DFT results

HfZr2Ti3N6 (Cm, No. 8), (001)-plane biaxial strain: +3% / WC / density of states within about 0.4 eV of the Fermi energy 0.407 states/eV per atom
LaScO3 (lanthanum scandium oxide) (C2/m, No. 12), at p = 12 GPa / WC / theoretical energy gap 3.62 eV [lab value: LaScO3 (Pnma) at ambient pressure: band gap = 6.0 eV (onset of optical conductivity)]
ordered In0.5Al0.5P (P-4m2, No. 115) / rVV10 / bulk modulus B_0 70 GPa
SnPtSe2S2, 2D slab, strained +1.5% along both in-plane axes / DFT-PBE / elastic strain energy 5.147 meV/atom / avg. in-plane σ_2D (tension > 0) 1.333 N/m
Ti3SiO8 (C2) / SevenNet-l3i5 (machine-learned potential) / mean atomic volume 22.5 Å³ per atom
TaNbTiN3 (Amm2) / DFT-PBEsol / density of states within about 0.2 eV of the Fermi energy 0.484 states/eV per atom
Fe3CoB2 (Fmm2, No. 42) / PBE+rVV10L / density of states within about 0.2 eV of the Fermi energy 0.735 states/eV per atom / spin polarization near the Fermi level -17.26 % / highest spin moment of any atom 1.953 μ_B
Li3In (Fm-3m, No. 225), with the lattice vectors of Li3Hg / PET-OMat-S (machine-learned potential) (remark: without LO-TO splitting) / highest-frequency Γ mode without LO–TO splitting 369 1/cm
ordered Ga1.5Al1.5Sb1.5As0.5Bi (Cm, No. 8), at p = 4.5 GPa / PET-MAD-S 1.6 (machine-learned potential) / mean atomic volume 26.8 Å³ per atom
Cu3BiS3 (P212121, No. 19), (100)-plane biaxial strain: -1.2% / DFT-PBE / d_max from S to its first coordination shell 2.618 Å / strain perpendicular to the (100) plane 1.138 %
γ-indium(II) selenide (R3m, No. 160), +1.6% strain along [11-20], no Poisson relaxation / HSE06+D3(BJ)-ATM (remark: doubtful: it includes the strain energy of another functional's geometry) / elastic strain energy 5.044 meV/atom
rock-salt indium monoarsenide (Fm-3m, No. 225) / PBE+D3(BJ) / density of states within about 0.2 eV of the Fermi energy 0.574 states/eV per atom / average Fermi velocity 8.375 10⁵ m/s / shear modulus (VRH average) 28.52 GPa / polycrystalline Young's modulus (Hill) 75.32 GPa / elastic constant C11 152.3 GPa / elastic constant C12 28.66 GPa [lab value: InAs (F-43m): shear modulus = 29.5 GPa (isotropic average of measured elastic constants), Young's modulus = 76 GPa (polycrystal)]